Calculated properties

| compound | symmetry | case | experiment | theory | remark | atomic volume [Å3/atom] |
|---|---|---|---|---|---|---|
| Mn-Fe-Pt-Ni compound MnFe$_{2}$PtNi$_{4}$ | P4/mmm | - | - | r²SCAN | - | 12 |
| Li$_{4}$OBr$_{2}$ | I4/mmm | under biaxial strain of -1% in the (110) plane | - | HSE06 | - | 15 |
| Ti-Co-Pt compound TiCo$_{3}$Pt$_{5}$ | Imm2 | - | - | r²SCAN | - | 14 |
| Nb-Mo compound Nb$_{10}$Mo | C2/m | 8 GPa | - | PET-OMat-S (machine-learned potential) | - | 17 |
| Fe-Co-Ga compound FeCo$_{4}$Ga$_{5}$ | P4/mmm | - | - | SevenNet-l3i5 (machine-learned potential) | - | 12 |
| Cd-Ga compound CdGa$_{3}$ | Cmmm | -2% axial strain in the [010] direction | - | PBEsol | doubtful: it relaxed to a cell whose proportions differ from the given one's by over 8% | 19 |
| CsRbSrH4 | Cmcm | - | - | PBEsol | - | 24 |
| Co-Pt compound CoPt | Pmma | 20 GPa | CoPt (P4/mmm) at ambient pressure: volume 13.34 Å³/atom (diffraction) | PET-OMat-S (machine-learned potential) | - | 12 |
| YNiIn | P63/mmc | - | - | PBEsol | - | 20 |
| Pt-Au compound PtAu$_{5}$ | P$\bar{6}$2m | -1% axial strain in the [1$\bar{1}$00] direction | - | PET-MAD-S 1.6 (machine-learned potential) | - | 17 |
| lanthanum silver carbide (LaAgC) | P4/nmm | - | - | PBEsol | - | 21 |
| In$_{5}$Ga$_{3}$Se$_{7}$S | P3m1 | 1.5 GPa | - | rev-vdW-DF2 | - | 26 |